LAK run on tetragonal CaYSb (P4/nmm) (remark: doubtful: it includes the strain energy of another functional's geometry) finished: formation energy per atom = -0.8 eV per atom
optPBE-vdW run on tetragonal Cu2InGa (P4/mmm) finished: electronic density of states near the Fermi level (within about 0.2 eV) = 0.362 states/eV per atom
HSEsol run on Cu3In2GaTe6 (Cm) finished: mean atomic volume = 28 Å³ per atom
vdW-DF-cx run on monoclinic Fe5Ir (C2/m) finished: electronic density of states near the Fermi level (within about 0.2 eV) = 0.866 states/eV per atom, spin polarisation near the Fermi level = 12.73 %, maximum spin magnetic moment on a single atom = 2.499 μB
TPSS run on cubic MgNi3Sc4 (Im-3m) finished: formation energy per atom = -0.3 eV per atom
rSCAN run on Rb2ZnGeSe4 (I-42m) finished: formation energy per atom = -0.9 eV per atom
sX-LDA run on orthorhombic LiGeNO (Pmmn) finished: calculated VBM–CBM gap = 2.9 eV
TASK run on orthorhombic Na2AgP (Cmcm) finished: average electron effective mass = 0.33 m_0
HISS run on tetragonal SnGe9 (I-4m2) (remark: doubtful) finished: calculated smallest direct gap = 0.805 eV [measured: Ge0.9Sn0.1 (alloy, Fd-3m): smallest direct gap 0.53 eV (film, 59 nm, 82 K, photovoltage spectroscopy)]
DFT-PBEsol run on rhombohedral Nb2TaV3 (R-3m) finished: electronic density of states near the Fermi level (within about 0.4 eV) = 1.208 states/eV per atom, modulus of rigidity (Hill average) = 43.57 GPa, Young's modulus (Voigt–Reuss–Hill average) = 121.7 GPa, highest Γ-point phonon frequency of the simulation cell = 354.4 cm⁻¹, ΔH_mix relative to NbV2 (Fd-3m) and NbTa2 (Fd-3m) = 11.03 meV per atom, ν_VRH = 0.397
DFT-PBEsol run on cubic Nb3In (Pm-3n), biaxial ε∥ = -0.5%, (110) plane finished: electronic density of states near the Fermi level (within about 0.2 eV) = 1.506 states/eV per atom, strain energy Es = -0.690 meV per atom, mean biaxial stress (tension positive) = 0.387 GPa
r2SCAN+D4 run on Al2SSe2 (Imm2) finished: mean atomic volume = 24 Å³ per atom